Simulation summary

## K4CaZnSe4 [No. 23]
r2SCAN with independent particles and HSE06's gap, at long wavelengths results
long-wave birefringence by independent particles: 0.065
long-wave refractive index by independent particles: 1.98

## CsLi2BrCl2 [No. 71]
r2SCAN+rVV10 results
volume: 25 Å³ per atom

## YAl2AsSe6 [No. 1]
DD-r2SCANH with spin-orbit coupling results
computed band gap: 2.7 eV

## ReCoB [No. 62]
r2SCAN results
net magnetic moment: 0.0 μB per atom

## HoPd2Pb [No. 194]
r2SCAN results
density: 11.95 g/cm³
energy above competing phases: 30 meV/atom
states at Fermi level: 0.46 per eV per atom

## PbC4O4 [C2/m]
HSE06 results
computed least direct gap: 3.00 eV

## Ba2ThMn2As4 [No. 166]
HSE06 results
computed band gap: 0.6 eV

## MgRh2Ga [No. 225]
PBEsol results
shear modulus: 91 GPa
Young's modulus: 233 GPa

## Be2HfF8 [No. 82]
r2SCAN results
volume: 10 Å³ per atom

## AlHS2 [No. 31]
r2SCAN results
volume: 17 Å³ per atom

## Mg3CdTa2O9 [No. 158]
r2SCAN results
computed least direct gap: 4.12 eV

## CdIn2S4 [No. 227], temperature: 300
Boltzmann equation in PET-MAD, on a structure that the potential relaxed and DFT didn't results
mean lattice thermal conductivity at 300 K by the Boltzmann equation in a learned potential: 4.40 W/(m K)
lattice thermal conductivity in its best direction at 300 K by the Boltzmann equation in a learned potential: 4.40 W/(m K)
lattice thermal conductivity in its worst direction at 300 K by the Boltzmann equation in a learned potential: 4.40 W/(m K)
ratio of the best direction's lattice thermal conductivity to the worst's at 300 K by the Boltzmann equation in a learned potential: 1.00
mean lattice thermal conductivity with one isotope of each element at 300 K by the Boltzmann equation in a learned potential: 4.42 W/(m K)
mean width of the phonons, as a share of their frequency, at 300 K by the Boltzmann equation in a learned potential: 2.4 %

## Ca2TlGa [No. 225]
anisotropic Eliashberg theory in PBEsol results
superconducting temperature by anisotropic Eliashberg theory: 0.7 K

## Tl2ZnF4 [No. 139]
HSE06 results
volume: 18 Å³ per atom

## PtBiH [No. 187]
r2SCAN+rVV10 results
formation energy: 0.2 eV per atom

## CaRh6P4 [No. 187]
r2SCAN results
formation energy: -0.9 eV per atom

## Na7Au3O2 [No. 139]
r2SCAN+rVV10 results
formation energy: -0.7 eV per atom

## Zr2InC MAX phase
r2SCAN results
density: 6.98 g/cm³
energy above competing phases: -36 meV/atom
cohesive energy: 6.18 eV/atom
states at Fermi level: 0.26 per eV per atom
experimental value: density 7.1 g/cm³

## Zr3Nb2Ge3B [P63/mcm]
r2SCAN, at 300 K with vibrations results
volume at 300 K with vibrations by r2SCAN: 16.92 Å³ per atom

## AlO(OH) [No. 31]
r2SCAN results
remark: without LO-TO splitting
highest zone-center phonon frequency: 2734 cm⁻¹
experimental value: AlO(OH) (boehmite, orthorhombic, Cmc21): highest zone-centre phonon 3290 cm⁻¹ (powder, 300 K, FTIR)

## Na4Ti3OsO12 [No. 7]
PBEsol results
static dielectric constant: 92

## ZrSiAs [No. 129]
r2SCAN results
density: 5.92 g/cm³
energy above competing phases: 64 meV/atom
cohesive energy: 5.23 eV/atom
states at Fermi level: 0.30 per eV per atom

## SrAuAl [Imm2]
r2SCAN results
density: 7.05 g/cm³
energy above competing phases: 40 meV/atom
cohesive energy: 3.58 eV/atom
states at Fermi level: 0.50 per eV per atom

## Ba2BiBrCl6 [No. 44]
r2SCAN+rVV10 results
net magnetic moment: 0.0 μB per atom